DFT results

According to PET-OMat-S (machine-learned potential), AgCuAl3 in Imm2 (remark: without LO-TO splitting) has an ω_max(Γ) of 325 cm^-1.
According to PET-OMat-S (machine-learned potential), WTi2IrO8 in Cmm2 (remark: without LO-TO splitting) has an ω_max(Γ) of 763 cm^-1.
At the PET-OMat-S (machine-learned potential) level, Ir2Co2NiAl5 in C2/m (remark: without LO-TO splitting) shows an ω_max(Γ) of 387 cm^-1.
At the GGA-PBEsol level, K2CaPbCl6 in Fm-3m (remark: without LO-TO splitting) shows an ω_max(Γ) of 280 cm^-1.
At the GGA-PBEsol level, NaAlS2 in P-3m1 (remark: without LO-TO splitting) shows an ω_max(Γ) of 449 cm^-1.
According to MACE-MPA-0 (machine-learned potential), Ni2Cu4In7Sn in Pm (remark: without LO-TO splitting) has an ω_max(Γ) of 207 cm^-1.
According to SevenNet-0 (machine-learned potential), Mn2IrO4 in P2/m (remark: without LO-TO splitting) has an ω_max(Γ) of 508 cm^-1.
At the SevenNet-l3i5+D3(BJ) (machine-learned potential) level, CsTaN2O8 in C2/m (remark: without LO-TO splitting) shows an ω_max(Γ) of 1316 cm^-1.
At the r²SCAN level, HfCo4Ge3 in I4/mmm (remark: doubtful: it relaxed to a cell whose proportions differ from the given one's by over 8%; without LO-TO splitting) shows an ω_max(Γ) of 247 cm^-1.
According to GGA-PBEsol, La3Hg2Sn4 in C2/m (remark: without LO-TO splitting) has an ω_max(Γ) of 163 cm^-1.
At the SevenNet-l3i5 (machine-learned potential) level, Mg2Zr2PdAuIn2 in P-4m2 (remark: without LO-TO splitting) shows an ω_max(Γ) of 216 cm^-1.
According to PET-MAD-S 1.6 (machine-learned potential), Ir3RhAl4 in P2/m (remark: without LO-TO splitting) has an ω_max(Γ) of 376 cm^-1.
At the HSE level, Mo3Pt2NiSi3 in P3m1 (remark: without LO-TO splitting) shows an ω_max(Γ) of 376 cm^-1.
According to GGA-PBEsol, Mo2NbW5 in Cmmm (remark: without LO-TO splitting) has an ω_max(Γ) of 281 cm^-1.
According to PET-OMat-S (machine-learned potential), TaCo3B2 in P6/mmm (remark: without LO-TO splitting) has an ω_max(Γ) of 747 cm^-1.
At the PET-OMat-S (machine-learned potential) level, YPt2Zn3 in P6/mmm (remark: without LO-TO splitting) shows an ω_max(Γ) of 249 cm^-1.
At the GGA-PBEsol level, Hf2FeCd in P4/mmm (remark: without LO-TO splitting) shows an ω_max(Γ) of 173 cm^-1.
At the GAM level, TaMnCoAl in F-43m (remark: without LO-TO splitting) shows an ω_max(Γ) of 350 cm^-1.
At the GFN1-xTB (tight binding) level, CrRu8 in I4/mmm (remark: without LO-TO splitting) shows an ω_max(Γ) of 226 cm^-1.
According to PET-OMat-S (machine-learned potential), W5TiNi2 in P-4m2 (remark: without LO-TO splitting) has an ω_max(Γ) of 376 cm^-1.
According to GGA-PBEsol, Mn2CoPt2Ni in P4mm (remark: not the ground state; without LO-TO splitting) has an ω_max(Γ) of 257 cm^-1.
At the PET-OMat-S (machine-learned potential) level, MgK2SiSe4 in I-42m (remark: without LO-TO splitting) shows an ω_max(Γ) of 414 cm^-1.
According to SevenNet-l3i5 (machine-learned potential), Mg2CrN3 in C2/c (remark: without LO-TO splitting) has an ω_max(Γ) of 780 cm^-1.
According to rVV10, C5FeO5 in C2/c (at 4.5 GPa) (remark: without LO-TO splitting) has an ω_max(Γ) of 2094 cm^-1. In the lab, C5FeO5 (C2/c) at ambient pressure shows a highest zone-centre phonon of 2116 cm⁻¹ (120 K, Raman spectroscopy).